Computed values

BiFeO3 (Pc) was studied in r2SCAN+U, where its volume equals 13.6 Å³/atom. Experiment gives BiFeO3 (R3c) a volume of 12.40 Å³/atom (10 K, diffraction). Within r2SCAN+rVV10, Au1 Ge1 Se3 (#14) is found to have a volume of 24.8 Å³/atom. C2 O5 Zr1 (#66) was studied in r2SCAN+rVV10, where its volume equals 14.5 Å³/atom. alpha-Fe₂O₃ (#167) was studied in HSE06, where its volume equals 10.0 Å³/atom. In experiments on Fe2O3 (R-3c), the volume is 10.06 Å³/atom (diffraction).